Calculated properties

GLLB-SC gives a 2D sheet of WMoS2Te2 an electron effective mass of 0.46 electron masses. DFT (LDA) predicts that NbWO4 (Cmmm) (-0.8% biaxial strain in the (100) plane) has a volume of 11 Å³ per atom. PBE+D3(BJ) predicts that HfZrF8 (P2) (remark: doubtful) has an electron effective mass of 4.85 electron masses. MACE-MPA-0 (machine-learned potential) predicts that TaSiC2 (Pm) (+1% biaxial strain in the (001) plane) has an energy relative to the unstrained cell of 2.196 meV/atom and a mean in-plane stress, positive in tension of 2.825 GPa. DFT-PBE predicts that L10 TiGa has a volume of 16 Å³ per atom. GFN1-xTB (tight binding) predicts that gallium mononitride (P-6m2) has a volume of 12 Å³ per atom. Measurements on GaN (P63mc) find a volume of 11.52 Å³/atom (diffraction). SevenNet-l3i5 (machine-learned potential) gives Pt2Si3 (P-3m1) an elastic constant C11 of 161.8 GPa, an elastic constant C12 of 211.3 GPa, an elastic constant C13 of 116.7 GPa, an elastic constant C33 of 150.6 GPa and an elastic constant C44 of -9.91 GPa. DFT-PBEsol gives NiPt (P-6m2) (+1.2% uniaxial strain along [0001]) a magnetic moment of 0.5 μB per atom. Experiment gives unstrained NiPt (disordered, Fm-3m) a saturation moment per atom of 0.25 μB (disordered, vibrating sample magnetometer). AM05 predicts that ThAl (Cmcm) has a formation energy of -0.3 eV per atom. DFT-PBE gives MnFePtNi (Pmmm) (-1.5% biaxial strain in the (010) plane) (remark: not the ground state) a density of states within about 0.2 eV of the Fermi level of 1.050 states/eV per atom, a spin polarisation near the Fermi level of 26.08 % and a largest spin moment on one atom of 2.618 μB. PBEsol0 gives FeSi-type ruthenium monosilicide (P2_13) (at 4.5 GPa) (remark: doubtful: the step to a band edge, which was taken from another method's bands, may not hold here) a calculated smallest direct gap of 1.439 eV. As measured, RuSi (P213) at ambient pressure has a band gap of 0.31 eV (activated resistivity). DFT-PBE predicts that In3Ga3As5Sb (Pm) (+1.5% shear strain between [001] and [010]) has an energy relative to the unstrained cell of 0.453 meV/atom and a shear stress of 0.362 GPa. DFT-PBE predicts that hexagonal zinc monosulfide (-2.4% biaxial strain in the (0001) plane) has a static dielectric constant of 9. As measured, unstrained ZnS (F-43m) has a static permittivity of 8.9 (300 K, oscillator fit to infrared reflectivity). SevenNet-0 (machine-learned potential) predicts that NbFe6Si6 (P6/mmm) has a bulk modulus of 199 GPa. DFT (LDA) gives VPtNi2Si4 (Pm) (remark: doubtful: it includes the strain energy of another functional's geometry) a formation energy of -0.4 eV per atom. WC gives LiFe6P4 (P-6m2) a calculated band gap of 0.0 eV. PET-MAD-S 1.6 (machine-learned potential) gives Ga8P3As3Sb2 (Pm) a shear modulus (Hill average) of 41.20 GPa, a Young's modulus (Hill average) of 101.7 GPa, a Poisson's ratio (Hill average) of 0.234, a Vickers hardness (empirical estimate) of 6.221 GPa, a longitudinal speed of sound in a polycrystal of 4.874 km/s and a transverse speed of sound in a polycrystal of 2.870 km/s. DFT-PBEsol predicts that a 2D sheet of WReS4 has a density of states within about 0.2 eV of the Fermi level of 0.532 states/eV per atom. SevenNet-0 (machine-learned potential) gives TiSiN2O (Cc) (-1% uniaxial strain along [001]) a lowest optical phonon at the zone centre (negative if imaginary) of 137.2 cm⁻¹. DFT-PBE gives SiGe (Pm) a volume of 22 Å³ per atom. GW (G0W0 from PBEsol) predicts that 3C-SiC (F-43m) has a calculated band gap of 2.2 eV. Measurements on it find a band gap of 2.36 eV (3C, 298 K). DFT (LDA) gives SnGeBi4Se8 (C2/m) a lowest optical phonon at the zone centre (negative if imaginary) of 35.63 cm⁻¹. DFT-PBE gives beta-bismuth iron oxide a lattice constant a of 5.734 Å, a lattice constant b of 7.747 Å, a lattice constant c of 5.436 Å, a density of 8.604 g/cm³, a mean distance to the nearest neighbour of 2.050 Å and a shortest distance from Bi to another atom of 2.348 Å. Experimentally, BiFeO3 (R3c) has a density of 8.31 g/cm³ (polycrystal, pycnometer). DFT-PBEsol gives Ga2BC2 (I4/mmm) a density of states within about 0.2 eV of the Fermi level of 0.150 states/eV per atom. DFT (LDA) gives Ti2GeSi3 (P2/c) a density of states within about 0.4 eV of the Fermi level of 0.353 states/eV per atom. MACE-MPA-0 (machine-learned potential) predicts that Ba2BiNbO6 (Amm2) has a volume of 17 Å³ per atom. PBE0@PBE gives PbSn5C6 (P3m1) a calculated band gap of 1.8 eV. MACE-MPA-0 (machine-learned potential) gives Pt6AgIn (P4/mmm) (remark: without LO-TO splitting) a highest zone-center phonon of 171 cm⁻¹. PBEsol+D3(BJ) gives Hg2SeS (P-4m2) a volume of 26 Å³ per atom. DFT (LDA) predicts that MgIn2GeO6 (P-6m2) has a volume of 12 Å³ per atom. DFT-r2SCAN predicts that VO2(B) (C2/m) has a density of states within about 0.4 eV of the Fermi level of 0.302 states/eV per atom, a spin polarisation near the Fermi level of 99.98 % and a largest spin moment on one atom of 1.031 μB. DFT-PBE predicts that hieratite (KSF) (+1% biaxial strain in the (001) plane) has a volume of 16 Å³ per atom. Experimentally, unstrained K2SiF6 (Fm-3m) has a volume of 14.95 Å³/atom (298 K, diffraction).